Calculated properties

Compound	Space group	System	Method	Lattice constant a [Å]	Lattice constant b [Å]	Lattice constant c [Å]	Density [g/cm³]	Mean distance to the nearest neighbour [Å]	Shortest distance from Al to its first shell of neighbours [Å]	experimental value
Mn2AlB2 MAB phase	Cmmm	+0.5% uniaxial strain along [100]	DFT-PBE	2.907	11.04	2.828	5.796	2.009	2.277	Mn2AlB2 (orthorhombic Fe2AlB2-type MAB phase, Cmmm): a = 2.919, b = 11.06, c = 2.901 Å (ceramic, XRD Rietveld refinement, on the paper's own axes)